Simulation summary

According to PBE, orthorhombic Ga₂InAs₃ in Imm2, No. 44 has a lattice parameter a of 4.159 Å, a b of 12.49 Å, a lattice parameter c of 5.903 Å, a density of 5.187 g/cm³, a mean distance to the closest neighbouring atom of 2.515 Å and a minimum first-shell distance around In of 2.644 Å.
At the LDA level, B1 cadmium telluride (biaxially strained by +1% in the (001) plane, cell otherwise fixed) (remark: doubtful: it includes the strain energy of another functional's geometry) shows a total energy per atom referenced to zero strain of 7.517 meV/atom.
According to SevenNet-l3i5 (machine-learned potential), rhombohedral ZnSnO₃ (zinc metastannate) in R32, No. 155 (R32 starting configuration) (remark: without LO-TO splitting) has a top zone-centre optical mode of 621 cm⁻¹.
At the r2SCAN+rVV10 level, PtPdSi2 in Pmn21 (+1.12% shear strain between [001] and [100]) shows a mean density of states in a window of roughly ±0.2 eV centred on EF of 0.214 states/eV per atom.
At the PBE+D3(BJ) level, monoclinic Pt₄S₅Se₃ in Cm, No. 8 (at p = 4 GPa) shows a lattice parameter a of 20.53 Å, a b of 3.591 Å, a lattice parameter c of 6.215 Å, a density of 8.929 g/cm³, a mean distance to the closest neighbouring atom of 2.405 Å and a mean distance between the platinum site and the 6 closest atoms of 2.426 Å.
According to PBEsol, beta-K2SO4-type barium orthosilicate (ε_biax = +1.5% in the (010) plane) has an atomic volume of 15.9 Å³ per atom. As measured, unstrained Ba2SiO4 (Pnma) has a volume of 15.84 Å³/atom (diffraction).
At the PBE+U level, rhombohedral Al₃VAg₄O₈ in R3̄m, No. 166 shows a total magnetic moment per atom of 0.12 μ_B/atom.
At the r2SCAN level, monoclinic PtNi₂Cu₅ in Pm, No. 6 (at p = 6 GPa) shows a mean density of states in a window of roughly ±0.2 eV centred on EF of 0.620 states/eV per atom.
According to HSE06@PBE, a freestanding sheet of MoWSe₄ (uniaxial Δa/a0 = +1.6%, with a the shortest lattice vector) has an ionization potential of 5.35 eV.
According to PBE, tetragonal WMo in P4/mmm, No. 123 has an atomic volume of 16.3 Å³ per atom.
According to PBEsol+U, α-bismuth ferrite (at p = 10 GPa) has a largest single-site spin moment (m_max) of 4.007 μ_B. As measured, BiFeO3 (perovskite, R3c) at ambient pressure has an ordered moment of 3.7 μB (for Fe, neutron diffraction).
At the PBEsol level, a freestanding sheet of Y₂MgH₈ (remark: without LO-TO splitting) shows a top zone-centre optical mode of 1717 cm⁻¹.
According to vdW-DF, rhombohedral NiCoTe₂ in R3̄m, No. 166 has a mean density of states in a window of roughly ±0.2 eV centred on EF of 1.165 states/eV per atom and a mean Fermi velocity ⟨vF⟩ of 3.456 10⁵ m/s.
At the PBE level, tetragonal NbZrBa₂O₆ in P4/mmm, No. 123 shows an atomic volume of 14.8 Å³ per atom.
At the HSE06@PBE level, rhombohedral Al₃InO₆ in R3, No. 146 (ε_biax = +1.2% in the (0001) plane) shows a calculated bandgap energy of 5.24 eV.
At the WC level, hexagonal CoAl (cobalt aluminide) in P6₃/mmc, No. 194 shows a total magnetic moment per atom of 0.24 μ_B/atom.
At the PBEsol level, tetragonal TaRuPb₂O₆ in P4/mmm, No. 123 (-1% uniaxial strain parallel to [001]) shows a lattice parameter a of 4.011 Å, a lattice parameter c of 7.877 Å, a density of 10.38 g/cm³, a mean distance to the closest neighbouring atom of 2.116 Å, a minimum first-shell distance around O of 1.946 Å and a longest O bond length in the first coordination shell of 2.005 Å.
According to PBEsol, epsilon-FeSi in P213 has a density of 6.517 g/cm³, a mean distance to the closest neighbouring atom of 2.260 Å, a lattice parameter a of 4.406 Å and a mean distance between the iron site and the 13 closest atoms of 2.520 Å. Experimentally, FeSi (P213) has a density of 6.1 g/cm³ and a = 4.48 Å (fersilicite).
At the PBE level, monoclinic InSc₂Y₉N₁₂ in C2/m, No. 12 (+1% uniaxial strain parallel to [001]) shows a longest In bond length in the first coordination shell of 2.444 Å and an average transverse strain of -0.192 %.
According to rev-vdW-DF2, trigonal PbSiCSn in P3m1, No. 156 has a mean density of states in a window of roughly ±0.4 eV centred on EF of 0.366 states/eV per atom.
At the PBEsol level, TaNb2VO10 in Pm (-1% uniaxial strain along [010]) shows an atomic volume of 13.3 Å³ per atom.
According to PBEsol, W3MoO12 in Amm2 (-2% uniaxial strain along [100]) has a total energy per atom referenced to zero strain of 3.908 meV/atom and a uniaxial tensile stress (negative in compression) of -4.356 GPa.
At the HSEsol level, zinc-blende InAs in F-43m shows a calculated Eg (direct) of 0.317 eV. Measurements on InAs (F-43m) find a band gap of 0.35 eV (bulk).
At the LDA level, AlPS4 in I222 (+1.6% biaxial strain in the (001) plane) shows a total energy per atom referenced to zero strain of 2.256 meV/atom and a mean in-plane stress (negative in compression) of 1.001 GPa.
According to PBEsol, cubic Al₃Co in Pm3̄m, No. 221 (+3% strain along the [111] axis, no transverse cell relaxation) (remark: without LO-TO splitting) has a top zone-centre optical mode of 409 cm⁻¹.
According to GFN1-xTB (tight binding), Ti in Im-3m has an atomic volume of 17.7 Å³ per atom. In experiments on it, the volume is 17.68 Å³/atom (298 K, diffraction).
At the LDA level, monoclinic AlGa₅N₆ in Cm, No. 8 shows an electron band mass of 0.19 m0.
At the PBEsol level, TaMoCo2 in Cmmm shows a mean density of states in a window of roughly ±0.2 eV centred on EF of 0.914 states/eV per atom and a mean Fermi velocity ⟨vF⟩ of 4.020 10⁵ m/s.
According to r2SCAN, Cd2ZnO3 in P-6m2 has a mean density of states in a window of roughly ±0.4 eV centred on EF of 0.128 states/eV per atom.
According to GFN1-xTB (tight binding), orthorhombic GaIn₄P₄As in Imm2, No. 44 has an isotropic shear modulus μ (Hill approximation) of 24.49 GPa, an isotropic Young's modulus in the Voigt–Reuss–Hill (VRH) scheme of 65.45 GPa, a VRH Poisson's ratio of 0.336, a Vickers hardness predicted by an empirical model of 3.698 GPa, a polycrystalline longitudinal elastic wave velocity vl of 4.601 km/s and a transverse acoustic velocity vT in polycrystalline form of 2.285 km/s.
According to LDA, rhombohedral CSi₄ in R3̄m, No. 166 has a mean density of states in a window of roughly ±0.2 eV centred on EF of 0.153 states/eV per atom.
According to PBE, orthorhombic TiSi (titanium monosilicide) in Cmmm, No. 65 has a lattice parameter a of 3.641 Å, a b of 4.220 Å, a lattice parameter c of 3.802 Å, a density of 4.318 g/cm³ and a mean distance to the closest neighbouring atom of 2.632 Å. In the lab, TiSi (Pnma) shows a density of 4.21 g/cm³ (X-ray).